First-principles data

Task: estimate the r2SCAN+rVV10 result for (NOF2)(BF4) [P1].
Answer: bulk modulus 18 GPa

In experiments on WB (I41/amd), the bulk modulus is 381 GPa (powder, radial X-ray diffraction in a diamond anvil cell to 36 GPa).
Q: What does DFT (PBEsol) give for WB [Cmcm]?
A: The bulk modulus is 354 GPa.

Q: What does DFT (r2SCAN) give for GeAs2 [P-421m]?
A: The bulk modulus is 25 GPa.

Q: What does r2SCAN+rVV10 give for Pd5As2Se8 [C2/c]?
A: The bulk modulus is 51 GPa.

Q: What does r2SCAN+U give for FeV3O8 [P1]?
A: The bulk modulus is 159 GPa.

Q: What does DFT (PBEsol) give for NiMn5N5 [P4/mmm]?
A: The bulk modulus is 222 GPa.

Q: What does DFT (r2SCAN) give for Nb17V6Tc8O16 [I4/mmm]?
A: The bulk modulus is 261 GPa.

Task: estimate the r2SCAN+rVV10 result for Mg3BiSb5 [R3m].
Answer: bulk modulus 39 GPa

Task: estimate the DFT (r2SCAN) result for Ca2C12As [P-3m1].
Answer: bulk modulus 116 GPa

Q: What does DFT (PBEsol) give for SrNi2Ge [P63/mmc]?
A: The bulk modulus is 80 GPa.

Task: estimate the DFT (r2SCAN) result for Mg5B6O2 [R-3m].
Answer: bulk modulus 155 GPa

Task: estimate the DFT (r2SCAN) result for CdGaAsSe [P3m1].
Answer: bulk modulus 60 GPa

Task: estimate the DFT (r2SCAN) result for MgSi4C4 [R-3m].
Answer: bulk modulus 190 GPa

Task: estimate the r2SCAN+rVV10 result for Mg2In2SeS4 [P-3m1].
Answer: bulk modulus 43 GPa

Task: estimate the r2SCAN+rVV10 result for DyInI3Br [P21/c].
Answer: bulk modulus 13 GPa

Measurements on SnSe (Pnma) find a bulk modulus of 31.1 GPa (alpha-SnSe, GeS type, orthorhombic Pnma, synchrotron powder XRD in DAC).
Q: What does DFT (r2SCAN) give for alpha-SnSe [Pnma]?
A: The bulk modulus is 25 GPa.